compound & symmetry & system & experiment & functional & remark & result \\
\hline
K3B6O10Cl & R3m & - & - & RPBE & - & formation energy -2.25 eV per atom \\
Ni2VGa & Fm-3m & - & volume = 12.23 Å³/atom (diffraction) & MS2 & - & volume 11.8 Å³ per atom \\
rock-salt SrSe & Fm$\bar{3}$m, no. 225 & - & cohesive energy = 776 kJ/mol (heats of formation) & r2SCAN+rVV10 & - & cohesive energy 4.71 eV per atom \\
Fe$_2$P & P$\bar{6}$2m, no. 189 & - & - & optB86b-vdW & - & elastic constant C33 302 GPa; elastic constant C44 107 GPa; elastic constant C66 96.8 GPa \\
MgCu2-type ScAl$_2$ & - & - & a = 7.58 Å (Cu2Mg type) & revTPSS & - & lattice constant a 7.539 Å \\
rock-salt EuO & - & - & volume = 17.01 Å³/atom (diffraction) & DFT-PBEsol & - & volume 15.3 Å³ per atom \\
β-SrCN$_2$ & R$\bar{3}$m, no. 166 & - & SrCN2 (phase not stated): formation enthalpy = -72.5 kcal/mol (298 K) & LAK & - & formation energy -0.99 eV per atom \\
alpha-Sn & Fd-3m & - & Sn (alpha (diamond cubic), Fd-3m): highest zone-centre phonon = 196.7 cm⁻¹ (film, 300 K, Raman mapping) & HSEsol & without LO-TO splitting & highest zone-center phonon 199 cm⁻¹ \\
Pd2ZrIn & Fm-3m & - & - & DFT-HSE06 & - & formation energy -0.86 eV per atom \\
B2 YIr & Pm$\bar{3}$m, no. 221 & - & - & DFT-HSE06 & - & spin moment of Ir 0.30 μB \\
chalcopyrite CdGeP$_2$ & - & on the r2SCAN structure & band gap = 1.8 eV (0 K) & B3LYP & - & calculated least direct gap 1.85 eV \\
Pt$_2$B & P6$_3$/mmc, no. 194 & - & - & vdW-DF3-opt2 & - & formation energy -0.17 eV per atom \\
K$_2$Zn(CN)$_4$ & Fd$\bar{3}$m, no. 227 & - & - & revPBE+D3 & - & calculated band gap 6.11 eV \\
gamma-CuI & F-43m & - & a = 6.043 Å (diamond-like) & vdW-DF2 & - & lattice constant a 6.310 Å \\
Mo & - & - & - & revPBE & - & magnetic moment 0.00 μB per atom \\
CsCl-type PdIn & - & - & - & r2SCAN0 & - & Debye temperature 259 K \\